Computed values

[r²SCAN+rVV10] Na2CdGe2S6 (#43): crystal density = 3.12 g/cm^3, energy relative to competing phases = 4 meV/atom, cohesive energy Ec = 3.55 eV per atom [experiment: Na2CdGe2S6 (monoclinic, Cc): density 3.128 g/cm³ (calculated from X-ray cell)]
[rev-vdW-DF2] NaTaS3 (#63): net spin moment = 0.00 μB/atom
[r2SCAN meta-GGA] NaBaGa2Sn2 (#194), without spin polarization: incompressibility = 32 GPa
[HSE06 hybrid DFT] RbLuTa2O7 (#119): net spin moment = 0.00 μB/atom
[r2SCAN meta-GGA] LiMgPdSn-type VFeCoSi: incompressibility = 242 GPa
[DFT (PBE)] Gd2HfTaN4 (#10): computed bandgap = 0.00 eV
[r²SCAN+rVV10] AuI2Cl (P21/m): formation energy = -0.14 eV per atom
[DFT (PBE)] PbFCl-type NdSF: atomic volume = 18.2 Å³ per atom [experiment: volume 17.88 Å³/atom (diffraction)]
[r²SCAN+U+rVV10] Fe2O3 (#62): crystal density = 4.83 g/cm^3, energy relative to competing phases = 57 meV/atom [experiment: Fe2O3 (α (hematite), R-3c): density 5.26 g/cm³]
[DFT (PBE)] NiAs-type CoS: computed bandgap = 0.00 eV
[r2SCAN meta-GGA] FeO2 (#122): net spin moment = 0.00 μB/atom
[DFT (PBE)] KAuO2 (Pmmm): net spin moment = 0.00 μB/atom
[r2SCAN meta-GGA] BaMnS6 (#148): net spin moment = 0.00 μB/atom
[r²SCANh] Na2GeO3 (#36): computed minimum direct band gap = 4.97 eV, crystal density = 3.38 g/cm^3, energy relative to competing phases = -61 meV/atom [experiment: density 3.31 g/cm³ (orthorhombic)]
[HSE06 hybrid DFT] NbSe2Cl2 (#12): computed minimum direct band gap = 1.59 eV
[r2SCAN meta-GGA] BaPb2CoO5 (#140): formation energy = -1.57 eV per atom
[r2SCAN meta-GGA] Zr3Nb2GaAl3 (#164) (remark: the magnetic order is undecided): largest local moment = 0.23 μB, saturation magnetization = 0.05 T, magnitude of the spin polarisation P at the Fermi energy = 8 %, energetic preference for ferromagnetism over the lowest-lying alternative ordering = 1 meV per magnetic atom
[r2SCAN meta-GGA] RbNaRu2O6 (R3): formation energy = -1.39 eV per atom
[DFT (PBEsol)] LaI3 (#189): crystal density = 3.68 g/cm^3 [experiment: LaI3 (Cmcm): density 5.63 g/cm³]
[r2SCAN meta-GGA] LiEu2RhN2 (Pmmm): largest local moment = 6.53 μB, saturation magnetization = 1.54 T, magnitude of the spin polarisation P at the Fermi energy = 81 %, energetic preference for ferromagnetism over the lowest-lying alternative ordering = 8 meV per magnetic atom
[HSE06 hybrid DFT] AgF2 (#61): formation energy = -1.17 eV per atom [experiment: formation enthalpy -365.44 kJ/mol]
[r²SCAN+D4] GeCl4 (#14): formation energy = -1.14 eV per atom
[DFT (PBE)] RbFeAl2F9 (#65): computed bandgap = 0.71 eV
[DFT (PBE)] LaReSi (#129): atomic volume = 21.6 Å³ per atom